[DFT-PBEsol] rhombohedral AlGaCO (space group No. 160), 4/4 superlattice: volume = 11.9 A^3/atom
[DFT-PBE] MoWO6 (space group Pmm2), 3 + 3 superlattice: volume = 14.5 A^3/atom
[PBE+D3(BJ)] In3GaTeSeS2 (space group P3m1), 3 + 3 superlattice: volume = 27.9 A^3/atom
[MACE-MPA-0 (machine-learned potential)] M'-yttrium orthotantalate (space group No. 13): volume = 12.7 A^3/atom [lab value: volume 12.22 Å³/atom (diffraction)]
[revPBE] cubic tungstia (WO3) (space group No. 221): volume = 14.1 A^3/atom [lab value: WO3 (P21/c): volume 13.22 Å³/atom (diffraction)]
[PW91] orthorhombic TaWSiGe (space group No. 25), 1/1 superlattice: volume = 16.3 A^3/atom
[DFT-PBE] tetragonal Mg2Zn2SSeTe2 (space group No. 99), 1/1 superlattice: volume = 22.8 A^3/atom
[DFT-PBEsol] anatase hafnium(IV) oxide: volume = 13.9 A^3/atom [lab value: HfO2 (P21/c): volume 11.53 Å³/atom (diffraction)]